Mg-Co-Zn-Cu compound Mg$_{2}$CoZn$_{2}$Cu in C2/m; r²SCAN-L; enthalpy of formation -0.1 eV/atom
PbAg$_{4}$SiS$_{6}$ in Cm; DFT-r2SCAN; enthalpy of formation -0.3 eV/atom
BaCa$_{2}$Mg$_{6}$Sb$_{6}$ (barium calcium magnesium antimonide) in P$\bar{3}$1m; DFT-r2SCAN; enthalpy of formation -0.9 eV/atom
Al-Pb compound Al$_{6}$Pb$_{5}$ in R$\bar{3}$c; DFT (LDA) (remark: doubtful: it includes the strain energy of another functional's geometry); enthalpy of formation 0.3 eV/atom
AgInTe$_{2}$ (silver indium telluride) in P$\bar{4}$m2; revTPSS; enthalpy of formation -0.2 eV/atom [lab value: AgInTe2 (I-42d): formation enthalpy -115.1 kJ/mol (powder, 298 K, solid-state EMF at 420-489 K)]
Pt-Cu-Al compound Pt$_{2}$CuAl in I4/mmm; RPA@r²SCAN; enthalpy of formation -0.7 eV/atom
Ni-Cu-Al compound NiCu$_{2}$Al in P4/mmm; TM (remark: doubtful: it includes the strain energy of another functional's geometry); enthalpy of formation -0.3 eV/atom
ordered AlP$_{0.75}$As$_{0.25}$ in Amm2; DFT-r2SCAN; enthalpy of formation -0.7 eV/atom
Ga$_{5}$AlP$_{6}$ (gallium aluminum phosphide) in P31m; r²SCAN-L (remark: doubtful: it includes the strain energy of another functional's geometry); enthalpy of formation -0.5 eV/atom
NbMoB$_{2}$ (niobium molybdenum boride) in Amm2; DFT-HSE06; enthalpy of formation -0.7 eV/atom
KY$_{2}$NbO$_{6}$ (potassium yttrium niobium oxide) in C2/m; MACE-MPA-0 (machine-learned potential); enthalpy of formation -3.1 eV/atom
Hf$_{2}$N$_{2}$Se in P6$_{3}$/mmc; r²SCAN+D3(BJ); enthalpy of formation -1.9 eV/atom
ordered SrCuGe$_{0.5}$Si$_{0.5}$ in P4mm; optB86b-vdW; enthalpy of formation -0.4 eV/atom
GaCa$_{3}$AsO$_{3}$ in P6$_{3}$/mmc; DFT (LDA); enthalpy of formation -2.1 eV/atom
IrGaS in Pmn21; MS2; enthalpy of formation -0.4 eV/atom
Ta-Cr-Mn compound Ta$_{2}$Cr$_{3}$Mn in R$\bar{3}$m; RPA@r²SCAN; enthalpy of formation -0.1 eV/atom
Ta$_{2}$GaB (tantalum gallium boride) in P6$_{3}$/mmc; DFT-PBEsol; enthalpy of formation -0.5 eV/atom
In2AlGaB2As6 in P1; PET-OMat-S (machine-learned potential); enthalpy of formation -0.1 eV/atom
HfCs$_{2}$Cl$_{4}$Br$_{2}$ in I4/mmm; optB88-vdW; enthalpy of formation -2.3 eV/atom
MgSnZn$_{2}$Te$_{4}$ (magnesium tin zinc telluride) in I$\bar{4}$; r²SCAN+rVV10+SOC; enthalpy of formation -0.4 eV/atom
ordered Ba$_{0.5}$Sr$_{0.5}$Bi$_{5}$ in C2/m; vdW-DF3-opt2; enthalpy of formation -0.3 eV/atom
GaGe (gallium germanide) in Cm; PET-MAD-S 1.6 (machine-learned potential); enthalpy of formation 0.1 eV/atom
Ag$_{2}$Cu$_{3}$Ge (silver copper germanide) in R$\bar{3}$m; DFT (LDA); enthalpy of formation 0.0 eV/atom
Ba-Ni-Al compound BaNi$_{2}$Al$_{2}$ in C2/m; DFT-r2SCAN; enthalpy of formation -0.3 eV/atom